{"formula": "Ba2In2Se5", "sg": "Pna21", "xc": "r2SCAN+rVV10", "magnetic moment [μB per atom]": 0.00}
{"formula": "Chevrel-phase MgMo₃Se₄(601̄) surface", "sg": "P1̄", "xc": "r2SCAN meta-GGA", "remark": "may be polar", "surface energy [J/m²]": 0.61}
{"formula": "cubic ScZr₇C₈", "sg": "Fm3̄m", "xc": "r2SCAN meta-GGA", "magnetic moment [μB per atom]": 0.00}
{"formula": "Tl2Ba5Mn5(SO4)12", "sg": "P2", "xc": "r2SCANh", "band gap by r2SCANh [eV]": 2.26}
{"formula": "rhombohedral AcGaO₃", "sg": "R3̄c", "case": "element: O, temperature: 1200, vacancies: 2", "xc": "PET-MAD corrected by r2SCAN+U, by classical dynamics", "log10 of O's tracer diffusion coefficient (or its upper limit) at 1200 K with 2% of its sites empty, in dynamics under a potential corrected by DFT [cm²/s]": -6.74, "log ionic conductivity of O (or its upper limit) at 1200 K with 2% of its sites empty [log₁₀ of S/cm]": -1.26}
{"formula": "orthorhombic CoGa₃", "sg": "Cmmm", "xc": "r2SCAN meta-GGA", "shear modulus [GPa]": 67, "Young's modulus [GPa]": 168}
{"formula": "trigonal EuHgSn₂P₂", "sg": "P3̄m1", "xc": "r2SCAN+rVV10", "remark": "the magnetic order is undecided", "largest atomic moment [μB]": 6.77, "magnetisation [T]": 0.53, "size of the spin polarisation at Fermi level [%]": 21, "lead of parallel spins over the best other order [meV per magnetic atom]": 0.0}
{"formula": "Ti3TcRu2", "sg": "Cmmm", "xc": "r2SCAN meta-GGA", "shear modulus [GPa]": 108, "Young's modulus [GPa]": 279}
{"formula": "hexagonal Pd₁₂Cu₃Sb₄", "sg": "P6₃/m", "xc": "r2SCAN meta-GGA", "shear modulus [GPa]": 13, "Young's modulus [GPa]": 39}
{"formula": "tetragonal Cs₂NaGdH₄F₂", "sg": "I4/mmm", "xc": "an estimate of Ce³⁺'s light (PBEsol ΔSCF and a learned potential's force constants, scaled to measurement)", "estimated energy of Ce³⁺'s 5d-4f emission [eV]": 2.09}
{"formula": "orthorhombic CoTiSbO₆", "sg": "Cmm2", "xc": "r2SCAN+U", "magnetic moment [μB per atom]": 0.00}
{"formula": "chalcopyrite CuBTe₂", "xc": "r2SCAN+rVV10", "formation energy [eV per atom]": 0.10}
{"formula": "triclinic AlZr₃Ti₅WO₂₀", "sg": "P1̄", "xc": "r2SCAN meta-GGA", "formation energy [eV per atom]": -3.31}
{"formula": "hexagonal MoPo₂(0001) surface", "sg": "P6₃/mmc", "xc": "r2SCAN+rVV10", "surface energy [J/m²]": 0.20}
{"formula": "monoclinic BiCuMo₃O₁₂", "sg": "P2₁/c", "xc": "r2SCAN meta-GGA", "volume [Å³ per atom]": 17.1}
{"formula": "orthorhombic TiGeO₄", "sg": "Cmmm", "case": "Al incorporated on the Ti sublattice", "xc": "the study of a defect (r2SCAN, along one configuration coordinate)", "defect's Huang-Rhys factor": 15.0, "room-temperature width of the acceptor's emission band [eV]": 0.65}